Simulation summary

HfSeS (P3m1), (01-13) surface by r2SCAN+rVV10 -> surface formation energy 0.51 J m⁻²
YAgTe2 (P-421m, tetragonal) by HSE06 -> theoretical smallest direct gap 1.50 eV, theoretical E_g^SOC 1.41 eV
paralstonite Ba0.5Ca0.5CO3 by r2SCAN+rVV10 -> average volume per atom 13.1 Å³ per atom; vs experiment: volume 13.41 Å³/atom (diffraction)
BaTe2 (I4/mcm, tetragonal), (112) surface by band alignment in G0W0 (on r2SCAN's bands) -> IP (G0W0) 4.78 eV, EA (G0W0) 3.22 eV, E_v(CdTe) − E_v (G0W0, lowest-energy facet) -1.51 eV, lower of the electron and hole barriers from CdTe (G0W0) -1.51 eV, ΔE_c relative to CdTe (G0W0, most stable surface) 1.27 eV
MgPd6Al8 (R-3, rhombohedral), (10-10) surface by r2SCAN -> workfunction 4.60 eV
chalcopyrite AgGaSe2 by r2SCAN+rVV10 -> heat of formation -0.52 eV/atom; vs experiment: formation enthalpy -239.4 kJ/mol, or -0.6203 eV/atom (298 K, EMF)
monoclinic KErW2O8 by HSE06 (remark: 4f levels left out) -> theoretical bandgap 5.12 eV
MgPd7Si2 (I4/mmm, tetragonal) by r2SCAN -> magnetic moment per atom 0.00 μ_B/atom
orthorhombic PdSe2, (001) surface, slab: large by BEEF-vdW, on RPBE's structures -> adsorption energy ΔE_O calculated with the BEEF-vdW functional 2.05 eV, BEEF-vdW-computed energy of adsorption for CO -0.02 eV, difference in adsorption energies (O minus CO) at the BEEF-vdW level 2.07 eV
D03 Mn3Si by r2SCAN -> heat of formation -0.20 eV/atom; vs experiment: formation enthalpy -110.5 kJ/mol (cubic, 298 K)
Ag3NSeO3 (R3c), start: r²SCAN by G₀W₀@r2SCAN -> lowest direct r2SCAN+G0W0 bandgap 2.25 eV, smallest vertical gap minus band gap by single-shot GW on r2SCAN orbitals 0.15 eV
EuZn2Sb2 (P-3m1), (0001) surface by r2SCAN+rVV10 -> surface formation energy 0.49 J m⁻²
PrEuPd4 (F-43m), (211) surface by r2SCAN -> surface formation energy 1.27 J m⁻²
BaMg2P2 (P-3m1, trigonal) by the study of doping limits (r2SCAN, against HSE06's band edges) -> E_C − E_F at the n-type doping limit -0.86 eV, p-type doping limit relative to the valence band maximum 0.20 eV
ordered Mg0.2Hg0.8Te (I-4m2, tetragonal) by r2SCAN -> shear modulus 14 GPa, Young's modulus E 37 GPa
Cu8HgMn7O16 (P-1, triclinic) by r2SCAN+U -> magnetic moment per atom 0.84 μ_B/atom